Within PET-OMat-S (machine-learned potential), Ge on the Ga site (Ge(Ga)) (site 1 of 2) in InGa₂As₃ (P2₁) (1-in-8 replacement) is found to have a substitution energy of 0.93 eV.
Within SevenNet-l3i5 (machine-learned potential), TiTaO₄ (Cmmm) is found to have an energy of formation of -2.85 eV/atom.
Within r²SCAN, a (001)-oriented surface of AgTcO₄ (silver pertechnetate) (I4₁/a) (11.1-Å-thick slab) (remark: doubtful: it includes the strain energy of another functional's geometry) is found to have a surface energy of 0.19 J/m2.
A neutral Ge-site vacancy (V(Ge)) (next to 3 Ge and 1 Si) in Ge₅Si (Cm) (Si-rich case, periodic cell with 30 atoms) was studied in PET-OMat-S (machine-learned potential), where its defect formation energy equals 2.68 eV.
Within HSE06@PBE, a 2D sheet of α-germanium monosulfide (1-layer-thick film) is found to have a calculated smallest direct gap of 2.462 eV. When bulk GeS (Pnma) is measured, the smallest direct gap is 1.6 eV (single crystal, room-temperature absorption).
Pb₂SeS (P4/mmm) was studied in PET-OMAD-S (machine-learned potential), where its bulk modulus equals 50 GPa.
Within GGA-PBE, a neutral native O interstitial (Oᵢ) in CdZnIn₄O₈ (F4̄3m) (28-atom cell, μi = μi(pure element)) (remark: doubtful: it includes the strain energy of another functional's geometry) is found to have a defect formation energy of 1.86 eV.
Within SCAN, a 2D sheet of Pb₂Sn₂SeS₅ (remark: doubtful) is found to have an ionization energy of 6.73 eV.
Within GGA-PBE, a (001)-oriented RuNiGeSi surface (P2₁/m) (19.4-Å-thick slab) is found to have a density of states within about 0.2 eV of the Fermi level of 0.387 states/eV per atom.
Ni on the Li site (Ni(Li)) (6-fold site) in Li₂NbSbO₆ (R3) (1-in-8 replacement) was studied in PBE+U (remark: doubtful: the moment doesn't fit the electron count, so bands are partly filled on this k-mesh), where its net spin moment of the cell equals 1.959 μB and its largest spin moment on one atom equals 1.697 μB.
Co on the Cr site (Co(Cr)) (next to 12 Cr and 2 P) in Cr₃P (I4̄) (4.17% Co-doped) was studied in GGA-PBE (remark: doubtful), where its change in volume per atom equals -0.359 %.
Mg₂Cd₂SeTe₃ (C2) was studied in r²SCAN, where its lattice constant a equals 14.29 Å, its lattice constant b equals 6.387 Å, its lattice constant c equals 6.390 Å and its β of the conventional cell equals 116.5 °.